Computed values

Compound; Space group; Theory; Remark; Total magnetic moment per atom [μB/atom]; experiment
Eu2ZnGe2OS6; P-421m; vdW-DF2; in its own antiferromagnetic order; 0.00; -
cubic perovskite thallium manganese chloride; Pm-3m; BEEF-vdW; in its own antiferromagnetic order; 0.00; -
Cs2CuCl4; Pnma; BEEF-vdW; in its own antiferromagnetic order; 0.00; Cs2CuCl4 (I4/mmm): saturation moment per atom = 0.1457 μB (along c, 2 K, magnetometry)
Tb3Fe5O12 garnet; -; r2SCAN+U; 4f moments left out; 0.25; saturation moment per atom = 0.91 μB (garnet, 0 K)
half-Heusler MnIrSn; -; BEEF-vdW; in its own antiferromagnetic order; 0.00; -
FeOCl; Pmmn; vdW-DF-cx; in its own antiferromagnetic order; 0.00; -
titanium dibromide; P-3m1; DFT-HSE06; in its own antiferromagnetic order; 0.00; -
L12 FePd3; -; r2SCAN+rVV10; -; 1.11; saturation moment per atom = 1.09 μB (experimental moment per formula unit)
L12 YPd3; Pm-3m; r2SCANh; -; 0.00; -
layered perovskite distrontium ruthenate; -; r2SCAN+D3; -; 0.29; -
barium nickel fluoride; Cmc21; DFT-PBE; in its own antiferromagnetic order; 0.00; -
ZnCr2Se4; Fd-3m; rVV10; -; 0.86; saturation moment per atom = 0.82 μB (spinel, in a saturating field, 5 K, magnetometry)
FeB-type LaSi; Pnma; DFT-HSE06; -; 0.00; -
EuMg2Sb2; P-3m1; RPBE; -; 1.40; saturation moment per atom = 1.4 μB (trigonal CaAl2Si2-type, single crystal, in a saturating field, 1.8 K, isothermal magnetization up to 5.5 T)
rock-salt niobium monocarbide; -; HSE06+D3; -; 0.00; -
Heusler Co2MnSi; Fm-3m; PBE+D3; -; 1.25; saturation moment per atom = 1.25 μB (L2_1 Heusler)
GaMo4S8; F-43m; RPBE; -; 0.08; -
orthoferrite SmFeO3; Pnma; DFT-PBEsol; "in its own antiferromagnetic order; 4f moments left out"; 0.00; saturation moment per atom = 0.0082 μB (orthoferrite, in a saturating field, weak ferromagnetic moment of canted antiferromagnet)
OsO2; P42/mnm; BLYP; -; 0.00; -
Ba2GdInTe5; Cmc21; r2SCANh; in its own antiferromagnetic order; 0.00; -
GdAgGe; P-62m; BLYP; -; 2.33; -
monoclinic tungsten violet oxide; -; BEEF-vdW; -; 0.00; -
hexavanadium tridecaoxide; C2/m; optB88-vdW; -; 0.21; -
CuCrO2; R-3m; r2SCAN+rVV10; in its own antiferromagnetic order; 0.00; -
alpha-MnAs; P63/mmc; vdW-DF3-opt2; in its own antiferromagnetic order; 0.00; saturation moment per atom = 1.7 μB (hexagonal NiAs-type, single crystal, 0 K, magnetization)
Heusler-type trimanganese silicide; -; DFT-PBE; -; 0.25; -
filled skutterudite CeFe4P12; Im-3; rVV10; -; 0.00; -
CeRh3; Pm-3m; AM05; -; 0.00; -
gadolinium cuprate; I4/mmm; HSEsol; in its own antiferromagnetic order; 0.00; -
alpha-manganese molybdate; -; LAK; in its own antiferromagnetic order; 0.00; -
HgCr2Se4; Fd-3m; DFT-r2SCAN; -; 0.86; saturation moment per atom = 0.8 μB (spinel)
KYbSiS4; P21; r2SCAN+rVV10; in its own antiferromagnetic order; 0.00; -